PBEsol run on rhombohedral silver indium tin antimonide (Ag2InSnSb2) (R3m) finished: density of states within about 0.2 eV of the Fermi level = 0.429 states/eV per atom
r2SCAN run on triclinic Ag2GaBSSe3 (P1), (001) in-plane biaxial strain of +1% finished: energy relative to the unstrained cell = 0.870 meV/atom, mean in-plane stress, positive in tension = 0.650 GPa
MACE-MPA-0 (machine-learned potential) run on rhombohedral ordered NbAs0.5P0.5 (R3m) finished: volume = 16 Å³ per atom
PBEsol run on trigonal SnTi3CGe3 (P3m1) finished: density of states within about 0.2 eV of the Fermi level = 0.704 states/eV per atom
HSE06 run on cubic intermetallic NbRhCu4 (F-43m), P = 3 GPa (remark: without LO-TO splitting) finished: highest zone-center phonon = 390 cm⁻¹
PET-OMAD-S (machine-learned potential) run on orthorhombic ordered Cs0.6Li0.4I (Imm2) (remark: without LO-TO splitting) finished: highest zone-center phonon = 308 cm⁻¹
PBEsol run on PdAuIn2 (P-3m1) finished: volume = 21 Å³ per atom
HSE06 run on Ir2Cu2Pd (C2/m) finished: volume = 14 Å³ per atom
PBEsol run on orthorhombic Mg2Hg2Te3Se (Fmm2) finished: volume = 32 Å³ per atom
r2SCAN run on Hf3Zr (Pmm2) finished: volume = 23 Å³ per atom
r²SCAN+SOC run on tetragonal thallium cadmium zinc fluoride (Tl2CdZnF6) (P4/mmm), (001) in-plane biaxial strain of +1.2% finished: calculated band gap = 4.1 eV
PBEsol run on MgCrBr6 (R-3) finished: density = 4.645 g/cm³, mean distance to the nearest neighbour = 2.478 Å, lattice constant a = 6.364 Å, lattice constant c = 17.00 Å, mean distance from the Br site to its 2 nearest neighbours = 2.560 Å
r²SCAN+D3(BJ) run on rhombohedral P (R-3m) finished: lattice constant a = 8.104 Å, lattice constant c = 10.82 Å, density = 2.006 g/cm³, mean distance to the nearest neighbour = 2.192 Å; vs expt.: P (white (cubic), I-43m): density 1.83 g/cm³
HSE06 run on tetragonal Si7C (P-4m2), P = 10 GPa finished: calculated band gap = 0.0 eV
vdW-DF-C09 run on trigonal magnesium zinc oxide (MgZn2O3) (P3m1), P = 10 GPa finished: calculated band gap = 1.5 eV; vs expt.: MgZn2O3 (alloy, P63mc): band gap 3.99 eV (film, optical transmission)
r2SCAN run on Mg3HgTe4 (R3m) finished: volume = 34 Å³ per atom
rev-vdW-DF2 run on monoclinic lutetium scandium sulfide (LuSc2S4) (C2/m) finished: density of states within about 0.2 eV of the Fermi level = 0.306 states/eV per atom
r2SCAN run on tetragonal Al2TeSe4 (I4/m), (001) in-plane biaxial strain of +1% finished: strain normal to the (001) plane = -0.288 %
PBEsol run on monoclinic yttrium scandium oxide (YScO4) (Cm), P = 6 GPa finished: lowest optical phonon at the zone centre (negative if imaginary) = 168.3 cm⁻¹
PET-OMat-S (machine-learned potential) run on tetragonal sodium aluminum tin telluride (NaAlSnTe4) (I-4) finished: elastic constant C44 = 12.08 GPa, highest zone-centre vibration of the computed cell = 314.6 cm⁻¹, Poisson's ratio (Hill average) = 0.283, longitudinal speed of sound in a polycrystal = 2.406 km/s, transverse speed of sound in a polycrystal = 1.324 km/s, elastic Debye temperature = 129.7 K
HSE06 run on MgYScCo2 (I-4m2) finished: calculated band gap = 0.0 eV
HSE06 run on rhombohedral cesium lanthanum thallium iodide (CsLaTl2I6) (R3), lattice parameters set to RbLaTl2I6 values finished: calculated band gap = 3.8 eV
LDA run on rhombohedral CdPb3Se3Te (R3m) finished: hole mass (harmonic mean over directions) = 0.480 m_e, shear modulus (Hill average) = 9.68 GPa, Young's modulus (Hill average) = 26.20 GPa, elastic constant C11 = 66.87 GPa, elastic constant C12 = 52.45 GPa
PET-MAD-S 1.6 (machine-learned potential) run on Ga3AlP2Bi2 (P3m1) finished: elastic constant C44 = 26.82 GPa, Poisson's ratio (Hill average) = 0.265, longitudinal speed of sound in a polycrystal = 4.095 km/s, transverse speed of sound in a polycrystal = 2.316 km/s, elastic Debye temperature = 259.3 K